Calculated properties

crystal; space group; method; result; observed
AgP2 (silver phosphide); #12; r²SCAN; "450 nm reflectance 49 %; 550 nm reflectance 48 %; 633 nm reflectance 47 %; 650 nm reflectance 47 %"; -
fluorite-type Ga2Pt; -; r²SCAN; cell volume per atom 17.4 Å³/atom; volume 17.21 Å³/atom (diffraction)
Ni12AlB5; Immm; r²SCAN; "abs. cross section per particle volume (small sphere in water, 400–700 nm) 19 μm²/μm³; abs. cross section per particle volume (small sphere in water, 700–1350 nm) 4.6 μm²/μm³"; -
Ni5Ir2GaSi2; P4/mbm; r²SCAN; net spin moment 0.08 μB per atom; -
Pt7SnSb2 (platinum tin antimonide); #139; r²SCAN; "ε″ (interband, 3 eV) 14; ε″ (interband, 5 eV) 6.7"; -
Y-Nb-Ga compound YNb2Ga2; #139; r²SCAN; "shear elastic modulus 28.9 GPa; Young's modulus of elasticity 80.1 GPa; Poisson's coefficient ν 0.38; mass density 7.01 g cm⁻³; bulk modulus under hydrostatic loading 114 GPa; A^U 34"; -
Sr4SCl6; #137; HSE; computed VBM–CBM gap 5.21 eV; -
Na6MnF12 (sodium manganese fluoride); #2; r²SCAN+U; "distance between the nearest manganese and fluorine atoms 1.81 Å; shortest F–F bond length 1.98 Å; distance between the nearest sodium and fluorine atoms 2.15 Å"; -